Calculations on InB2As3 (Cmc21) (at 16 GPa) with r²SCAN yield an electronic density of states near the Fermi level (within about 0.4 eV) of 0.195 states/eV per atom.
With optB86b-vdW, we obtain for trigonal TiMo2SiC4 (No. 156) (ordering with P3m1 symmetry, 30% of pairs unlike) an electronic density of states near the Fermi level (within about 0.4 eV) of 0.500 states/eV per atom.
Calculations on orthorhombic ordered PtGa1.75Al0.25 (No. 38) with WC yield an electronic density of states near the Fermi level (within about 0.4 eV) of 0.403 states/eV per atom.
Calculations on monoclinic TaTi2SnSe8 (No. 10) with LDA yield an electronic density of states near the Fermi level (within about 0.4 eV) of 0.386 states/eV per atom.
With GGA-PBE, we obtain for monoclinic Ta4NbWCN5 (No. 6) an electronic density of states near the Fermi level (within about 0.4 eV) of 0.146 states/eV per atom.
With r²SCAN, we obtain for C36 NbCo2 (No. 194) (at 20 GPa) an electronic density of states near the Fermi level (within about 0.4 eV) of 1.299 states/eV per atom.
With LDA, we obtain for trigonal CrTi4NbN6 (No. 164) (+1% uniaxial deformation along [0001]) an electronic density of states near the Fermi level (within about 0.4 eV) of 0.459 states/eV per atom, a spin polarization near the Fermi level of 7.42 % and a largest single-site spin moment (m_max) of 1.930 μB.
Calculations on monoclinic ordered Ta0.25Nb0.75N (No. 5) (ordering with C2 symmetry, 38% of pairs unlike) with SCAN yield an electronic density of states near the Fermi level (within about 0.4 eV) of 0.091 states/eV per atom.
Calculations on TiPO4 (Cmcm) (-0.5% biaxial strain in the (010) plane) with GGA-PBEsol (remark: doubtful) yield an electronic density of states near the Fermi level (within about 0.4 eV) of 0.265 states/eV per atom.
Calculations on monoclinic NbTi3O8 (No. 10) with GGA-PBEsol yield an electronic density of states near the Fermi level (within about 0.4 eV) of 0.337 states/eV per atom.
With GGA-PBE, we obtain for orthorhombic NbTi2SnO8 (No. 44) (remark: doubtful) an electronic density of states near the Fermi level (within about 0.4 eV) of 0.322 states/eV per atom and a spin polarization near the Fermi level of 10.92 %.
With vdW-DF2, we obtain for NbW3S7Se (Pm) (remark: doubtful) an electronic density of states near the Fermi level (within about 0.4 eV) of 0.236 states/eV per atom.
Calculations on trigonal Mg3Si2GeSb6 (No. 157) with GGA-PBEsol yield an electronic density of states near the Fermi level (within about 0.4 eV) of 0.430 states/eV per atom.
With r²SCAN, we obtain for monoclinic TaNb5C3N3 (No. 8) an electronic density of states near the Fermi level (within about 0.4 eV) of 0.370 states/eV per atom.
Calculations on Nb2WMoSe8 (Pmm2) with LDA yield an electronic density of states near the Fermi level (within about 0.4 eV) of 0.542 states/eV per atom.
Calculations on hexagonal ReMo3S8 (No. 187) with GGA-PBE yield an electronic density of states near the Fermi level (within about 0.4 eV) of 0.252 states/eV per atom.
Calculations on orthorhombic Fe7PdB4 (No. 38) (at 2.5 GPa) with r²SCAN yield an electronic density of states near the Fermi level (within about 0.4 eV) of 0.442 states/eV per atom, a spin polarization near the Fermi level of -39.09 % and a largest single-site spin moment (m_max) of 2.601 μB.
Calculations on Mo3Al8 (C2/m) with r²SCAN yield an electronic density of states near the Fermi level (within about 0.4 eV) of 0.163 states/eV per atom.
With GGA-PBEsol, we obtain for rhombohedral CoAl (No. 166) (opposite spins on successive (11-20) layers) an electronic density of states near the Fermi level (within about 0.4 eV) of 1.046 states/eV per atom, a largest single-site spin moment (m_max) of 0.000 μB and a total energy with respect to the ferromagnetically initialised solution of 10.85 meV per Co atom.
Calculations on rhombohedral Ge3Ga2Te6 (No. 160) (biaxially strained by -1% in the (0001) plane) with vdW-DF-cx yield an electronic density of states near the Fermi level (within about 0.4 eV) of 0.304 states/eV per atom, a strain energy per atom of 1.138 meV/atom and a mean in-plane stress (negative in compression) of -0.691 GPa.
With GGA-PBE, we obtain for Au10SnBi (C2) (-0.8% uniaxial strain along [100]) an electronic density of states near the Fermi level (within about 0.4 eV) of 0.313 states/eV per atom, a strain energy per atom of 0.270 meV/atom and a longitudinal stress in uniaxial tension (+) or compression (−) of -0.388 GPa.
Calculations on hexagonal GaPN2 (No. 189) with rSCAN yield an electronic density of states near the Fermi level (within about 0.4 eV) of 0.257 states/eV per atom.
Calculations on orthorhombic Zr3NbTi4Si8 (No. 25) (+1.6% equibiaxial strain in (001), other strain components zero) with GGA-PBEsol yield an electronic density of states near the Fermi level (within about 0.4 eV) of 0.595 states/eV per atom.
Calculations on monoclinic TaSSe (No. 11) with r²SCAN yield an electronic density of states near the Fermi level (within about 0.4 eV) of 0.429 states/eV per atom.
With r²SCAN, we obtain for orthorhombic MgAl2 (No. 63) an electronic density of states near the Fermi level (within about 0.4 eV) of 0.380 states/eV per atom and a relative energy E_rel (reference: I4/mmm ordering) of -0.749 meV/atom.
With GGA-PBE, we obtain for TaSiC2 (P3m1) an electronic density of states near the Fermi level (within about 0.4 eV) of 0.238 states/eV per atom.
Calculations on YCo3 (R-3m) (-0.8% biaxial strain in the (0001) plane) with GGA-PBEsol yield an electronic density of states near the Fermi level (within about 0.4 eV) of 1.346 states/eV per atom, a spin polarization near the Fermi level of -52.63 %, a largest single-site spin moment (m_max) of 1.362 μB, a strain energy per atom of 1.208 meV/atom and a mean in-plane stress (negative in compression) of -1.792 GPa. In the lab, unstrained YCo3 (R-3m) shows an ordered moment of 0.8 μB (single crystal, for Co, polarised neutron diffraction).
Calculations on rhombohedral Ti8C5 (No. 166) with GGA-PBE (remark: doubtful: the average over energy may be far from the value at the Fermi level itself, and can even change the other way) yield an electronic density of states near the Fermi level (within about 0.4 eV) of 0.506 states/eV per atom.
Calculations on klockmannite CuSe (No. 194) (at 2.5 GPa) with GGA-PBE yield an electronic density of states near the Fermi level (within about 0.4 eV) of 0.362 states/eV per atom.
Calculations on trigonal SnZr2WS8 (No. 156) with PBE+SOC yield an electronic density of states near the Fermi level (within about 0.4 eV) of 0.206 states/eV per atom.
Calculations on Ge4Si5C3 (P3m1) (at 2 GPa) with GGA-PBE (remark: doubtful) yield an electronic density of states near the Fermi level (within about 0.4 eV) of 0.141 states/eV per atom.
Calculations on trigonal Au2CuSn3 (No. 164) with GGA-PBEsol yield an electronic density of states near the Fermi level (within about 0.4 eV) of 0.343 states/eV per atom.